ordered Mg<sub>0.25</sub>Zn<sub>0.75</sub>Pt (space group I4/mmm, No. 139), (100) plane strained biaxially by -1.2% | PET-OMAD-S (machine-learned potential) | volume: 14.1 Å³ per atom
Ga<sub>6</sub>NP<sub>4</sub>As (space group P3m1, No. 156), at 10 gigapascals | PET-MAD-S 1.6 (machine-learned potential) | volume: 17.4 Å³ per atom
kesterite Cu<sub>2</sub>HgSnSe<sub>4</sub> | HSE | volume: 25.0 Å³ per atom [measured: Cu2HgSnSe4 (I-42m): volume 24.25 Å³/atom (diffraction)]
ScAsS<sub>2</sub> (space group C2/c, No. 15) | r²SCAN | volume: 22.1 Å³ per atom
MoAlGe (space group I4mm, No. 107) | PBEsol+SOC | volume: 14.9 Å³ per atom
Mo<sub>2</sub>Co<sub>3</sub> (space group P3m1, No. 156), at 12 gigapascals | MACE-MPA-0 (machine-learned potential) | volume: 12.3 Å³ per atom
1T-molybdenum disulfide (space group P-3m1, No. 164), at 2 gigapascals | rev-vdW-DF2 | volume: 16.9 Å³ per atom [measured: MoS2 (R3m) at ambient pressure: volume 17.61 Å³/atom (diffraction)]
LaPtNiIn<sub>2</sub> (space group P4/nmm, No. 129) | GGA-PBEsol | volume: 21.3 Å³ per atom
CsSnS<sub>3</sub> (space group P-1, No. 2) | r²SCAN | volume: 32.4 Å³ per atom
MgPt<sub>2</sub>Ga (space group Fm-3m, No. 225) | MS1 | volume: 14.7 Å³ per atom
Ca3GeO (space group Imma) | r²SCAN | volume: 20.9 Å³ per atom [measured: Ca3GeO (Pm-3m): volume 21.14 Å³/atom (diffraction)]
iridium triiodide (IrI3) (space group C2/m) | r2SCAN+rVV10 | volume: 32.8 Å³ per atom
Rh<sub>2</sub>Co<sub>3</sub>PtAl<sub>2</sub> (space group Pmmm, No. 47) | MACE-MPA-0 (machine-learned potential) | volume: 13.1 Å³ per atom
cubic LaCuO<sub>3</sub>, at 16 gigapascals | r2SCAN+SOC | volume: 10.6 Å³ per atom [measured: LaCuO3 (P4/mmm) at ambient pressure: volume 11.59 Å³/atom (diffraction)]
Ti<sub>7</sub>In<sub>4</sub> (space group R-3m, No. 166), -0.5% [0001] uniaxial strain | MACE-MPA-0 (machine-learned potential) | volume: 19.2 Å³ per atom
Y<sub>5</sub>Ti<sub>3</sub>N<sub>8</sub> (space group R-3m, No. 166), -0.8% [1-100] uniaxial strain | r²SCAN | volume: 12.4 Å³ per atom